DFT results

Within r2SCAN, orthorhombic IrInSn [Fddd] is found to have a volume of 20.1 Å^3/atom.

tetragonal Gd3Lu2Pt2Pb [I-42m] was studied in r2SCAN, where its ΔHf equals -0.90 eV/atom.

NaLiBa2H6 [Fm-3m] was studied in HSE06, where its calculated band gap equals 3.15 eV.

Within VASP (PBEsol), GaSe, doped with 10^18 cm⁻³ Be, grown at 600 °C with anion share 1 is found to have a log₁₀(p/cm⁻³) of 17.54, a log₁₀ of the concentration of compensating charges in cm⁻³ of 14.95, a decimal logarithm of the solubility in atoms per cubic centimetre of 17.17 and a μ − μ_sat of 0.174 eV.

Within rev-vdW-DF2, trigonal Sr2PtI2 [P-3m1] is found to have a volume of 37.4 Å^3/atom.

PbFCl-type calcium fluorobromide [P4/nmm] was studied in a calculation of Ce³⁺'s light (PBEsol ΔSCF and a learned potential's force constants), where its bandwidth of each component of the Ce³⁺ emission doublet at room temperature equals 191 meV.

tetragonal B2AsP [I-42d] (gap: HSE06, wavelength: 589, thickness: 500) was studied in r2SCAN+rVV10, where its calculated Kane parameter Ep for the transition across the lowest direct bandgap equals 0.00 eV.

Within our DFT code (PBEsol), TiN: the TiN(001) surface with 2 O and 1 H added, and 1 N removed, structure 822508 is found to have a net change in energy since the start of -0.40 eV.

the (011) orthorhombic platinum monogermanide surface was studied in RPBE, where its hydrogen adsorption energy calculated with the RPBE functional equals -0.01 eV, its oxygen adsorption energy calculated with the RPBE functional equals 1.20 eV and its difference in energy of adsorption (H minus O) at the GGA-RPBE level equals -1.21 eV.

The (311) surface of LaRh [Fm-3m] was studied in PBE (remark: perhaps lowered by a distortion), where its surface formation energy equals 0.68 J m⁻².

Within r2SCAN, the (01-12) trigonal LaAl2Si2 surface [P-3m1] is found to have a surface formation energy of 0.89 J m⁻².

Within r2SCAN, A-type yttria [P-3m1] is found to have a bulk modulus of 152 GPa. Experimentally, Y2O3 (Ia-3) has a bulk modulus of 146 GPa (powder, equation of state).